DFT results

At the WC level, WO₃ (tungsten trioxide) [P4/nmm] shows a volume of 14 Å³ per atom. When WO3 (P4/nmm) is measured, the volume is 13.83 Å³/atom (diffraction).

According to PBEsol, LiGaTe2 [R-3m] has a volume of 24 Å³ per atom.

According to PET-OMat-S (machine-learned potential), tetragonal zirconium oxysulfide ((001) in-plane biaxial strain of -0.75%) has a volume of 14 Å³ per atom. In experiments on unstrained ZrOS (P213), the volume is 15.40 Å³/atom (diffraction).

At the rev-vdW-DF2 level, Sn₂Si₄C₅Ge [P3m1] shows a volume of 14 Å³ per atom.